1. NdZnAsO (P4/nmm): HSE06 (remark: 4f levels left out) theoretical bandgap energy 1.61 eV [experiment: band gap = 1.9 eV (optical)]
2. AgCdGaTe3 (I-42d): G0W0 with spin-orbit coupling theoretical bandgap energy 1.12 eV
3. LiCaN (Pnma): HSE06 theoretical bandgap energy 2.40 eV
4. AgBC4N4 (#215): HSE06 theoretical bandgap energy 5.99 eV
5. Si2ON2 (Cmc21): HSE06 theoretical bandgap energy 6.68 eV
6. In2Te2S (R3m): r2SCAN+rVV10 theoretical bandgap energy 1.05 eV
7. PmTl3S3 (#11): GW (G₀W₀@HSE06) (remark: 4f levels left out) theoretical bandgap energy 2.16 eV
8. Al10MgO16 (#160): HSE06 theoretical bandgap energy 6.57 eV
9. Na4TiO4 (P-1): an optimally tuned hybrid theoretical bandgap energy 6.39 eV
10. ZrNBr (#166): HSE06 theoretical bandgap energy 2.36 eV
11. Sr2AuBi (Fm-3m): QSGW theoretical bandgap energy 0.93 eV
12. InAgBa2P2F2 (#115): HSE06 theoretical bandgap energy 1.02 eV
13. RuLi2O3 (#12): HSE06 theoretical bandgap energy 1.38 eV [experiment: RuLi2O3 (monoclinic dimerized honeycomb (valence bond crystal), P21/m): band gap = 0.11 eV (single crystal, 300 K, infrared reflectance with Tauc-Lorentz fit)]
14. Y2Cl3 (#12): an optimally tuned hybrid with spin-orbit coupling theoretical bandgap energy 1.37 eV [experiment: optical gap = 1.14 eV (at room temperature, from optical reflectance, on a pressed powder)]
15. Ag2TeS3 (#9): HSE06 theoretical bandgap energy 2.27 eV
16. Hf3SnO8 (P2): HSE06 theoretical bandgap energy 5.51 eV